Computed values

Calculations on IrCoSi2(100) (P21, #4) (13.7 Å thick film) with DFT-PBEsol yield an average nearest-neighbor distance of 2.326 Å, a film thickness t from the outermost nuclear positions of 12.67 Å and a smallest interatomic separation of 2.260 Å.

With DFT-r2SCAN, we obtain for a neutral vacancy on the potassium sublattice (V_K) in K2PdCl4 (P4/mmm, #123) (28-atom cell, chemical potentials of the pure elements) an E_form of 5.03 eV.

With DFT-r2SCAN, we obtain for a neutral vacancy on the yttrium sublattice (V_Y) in YSc3Al2N6 (P3m1, #156) (supercell of 48 atoms) (remark: doubtful: the moment doesn't fit the electron count, so bands are partly filled on this k-mesh) a net μ_spin per cell of 1.13 Bohr magnetons and a max. atomic spin moment ms of 0.186 Bohr magnetons.

Calculations on a 2D slab of BN with r2SCAN+D3(BJ) yield a CBM depth below vacuum of 0.81 eV.

With RPBE, we obtain for the (11-20) surface of FeNiAs4 (R-3m) (4.1 Å film) (remark: doubtful) a DOS within ~0.2 eV of EF of 0.793 states/eV per atom.

Calculations on a neutral Si vacancy in alpha-cristobalite SiO2 (P43212) (24-atom cell, Si-rich) with rSCAN (remark: doubtful: it includes the strain energy of another functional's geometry) yield an E_form of 16.71 eV.

With DFT (LDA), we obtain for N substituting for O (site 3 of 3) in Pb2ZrGeO6 (I4mm) (16.7% N) (remark: doubtful) a net μ_spin per cell of 0.148 Bohr magnetons and a max. atomic spin moment ms of 0.068 Bohr magnetons.

Calculations on Pd8GeSi7 (Pm) with DFT-PBEsol yield a formation enthalpy of -0.61 eV atom⁻¹.

Calculations on carbon at the nitrogen position (C_N) (next to 3 Al and 1 In) in AlInN2 (R3m, #160) (x_C = 12.5%) with PBE+D3 (remark: doubtful) yield a net μ_spin per cell of 0.345 Bohr magnetons and a max. atomic spin moment ms of 0.134 Bohr magnetons.

Calculations on tantalum at the zirconium position (Ta_Zr) in Ba2ZrTiO6 (Fm-3m, #225) (1 of 4 replaced) with PBE+U (remark: doubtful) yield a net μ_spin per cell of 0.000 Bohr magnetons and a max. atomic spin moment ms of 0.000 Bohr magnetons.

With DFT-r2SCAN, we obtain for iodine at the sulfur position (I_S) (next to 1 Pt and 2 Zr) in a sheet of ZrPtS2Se2 (x_I = 8.33%) a vertical height h between the lowest and highest atoms of 4.201 Å, an average bond length at the dopant site (3 nearest neighbors) of 3.148 Å and a ΔA_atom/A_atom of -0.285 %.

With PET-OMat-S (machine-learned potential), we obtain for PtPd2NiGe4 (Pm, #6) a compression modulus of 125 GPa.

Calculations on Zn5SSe2Te2(11-20) (R3m, #160) (8.3 Å thick film) with DFT-PBE yield an ionisation energy of 5.51 eV.

With DFT-r2SCAN, we obtain for xenotime YPO4(110) (9.7 Å thick film) an ionisation energy of 7.67 eV.

With DFT (LDA), we obtain for the (010) surface of Ge2STe (Cm) (4.0 Å film) a calculated band gap of 0.82 eV.

With PBE0@PBE, we obtain for NaInTe2(101) (I4/mcm, #140) (8.1 Å thick film) a calculated band gap of 2.44 eV.

Calculations on Hg8SSeTe6 (Pmm2) with MACE-MPA-0+D3(BJ) (machine-learned potential) yield a formation enthalpy of -0.11 eV atom⁻¹.

With HSE06@PBE, we obtain for 1T-HfSe2 (P-3m1) a calculated band gap of 1.04 eV. In the lab, it shows a band gap of 1.1 eV.

With DFT-r2SCAN, we obtain for Si12C10SnGe (Amm2, #38) an average distance d_avg from Sn to the 4 nearest atoms of 2.516 Å.

Calculations on a neutral vacancy on the titanium sublattice (V_Ti) in rock-salt TiN (supercell of 32 atoms) with TPSS yield a DOS within ~0.4 eV of EF of 0.406 states/eV per atom.

With vdW-DF-C09, we obtain for Sb3GaSe3STe2 (Cm, #8) an energy relative to the composition-weighted average of Sb3GaSe4Te2 and Sb3GaS4Te2 in their Cm forms of 3.205 meV/atom.

Calculations on HfZrTi2N4 (Pmmm) with DFT-PBE yield a DOS within ~0.4 eV of EF of 0.408 states/eV per atom.

With LAK, we obtain for Ga4AlP4As (Cm) a calculated maximum gap around the Fermi energy of 1.959 eV and a calculated electronic gap between occupied and empty levels of 1.959 eV.

Calculations on tin at the phosphorus position (Sn_P) in Au2PbP2 (Cmcm, #63) (1 of 12 replaced) with DFT-PBEsol yield a DOS within ~0.4 eV of EF of 0.333 states/eV per atom.